First-principles data

Within r²SCAN, tetragonal Li<sub>6</sub>SnWS<sub>8</sub> (P-42m) is found to have a volume of 27.4 A^3/atom.
orthorhombic Co<sub>2</sub>ZrSnH<sub>6</sub> (Amm2) (+1.6% biaxial strain in the (001) plane) was studied in GGA-PBEsol, where its volume equals 8.6 A^3/atom.
Zr3Al3C5 (P63/mmc) was studied in GGA-PBEsol, where its volume equals 12.0 A^3/atom.
Within PET-OMat-S+D3(BJ) (machine-learned potential), cubic BaSrFeH<sub>6</sub> (F-43m) is found to have a volume of 12.2 A^3/atom.
tetragonal Ti<sub>5</sub>Te<sub>4</sub> (I4/m) was studied in MACE-MPA-0 (machine-learned potential), where its volume equals 21.8 A^3/atom. Measurements on it find a volume of 21.65 Å³/atom (diffraction).
rhombohedral CaZrNP (R3m) was studied in GGA-PBE, where its volume equals 17.0 A^3/atom.
Within r²SCAN, Sn7Ge (Cm) is found to have a volume of 33.7 A^3/atom.
Within GGA-PBEsol, NiCuIn (P3m1) is found to have a volume of 13.9 A^3/atom.
Within WC, wurtzite BAs (P63mc) (+2% biaxial strain in the (0001) plane) is found to have a volume of 14.1 A^3/atom. In the lab, unstrained BAs (F-43m) shows a volume of 13.63 Å³/atom (diffraction).
cubic AgTe<sub>3</sub> (Im-3m) (-0.75% uniaxial strain along [111]) was studied in GGA-PBE, where its volume equals 29.0 A^3/atom. In experiments on unstrained AgTe3 (R3m), the volume is 28.44 Å³/atom (diffraction).
Within GGA-PBE, trigonal RbAu<sub>3</sub>O<sub>2</sub> (P-3m1) is found to have a volume of 26.9 A^3/atom.
Ti2HfMoSi4 (Pmm2) (at 4 GPa) was studied in GGA-PBE, where its volume equals 15.0 A^3/atom.
rhombohedral Na<sub>3</sub>Ag<sub>2</sub>F<sub>5</sub> (R-3m) was studied in revPBE+D3(BJ), where its volume equals 13.7 A^3/atom.
tetragonal MgSnO<sub>2</sub> (P4mm) was studied in PBE+D3(BJ), where its volume equals 17.1 A^3/atom.
Within PW91, PbMgSSe (R3m) (at 4 GPa) is found to have a volume of 25.8 A^3/atom.
Within GGA-PBE, hexagonal KYMn<sub>2</sub>O<sub>6</sub> (P-6m2) is found to have a volume of 12.0 A^3/atom.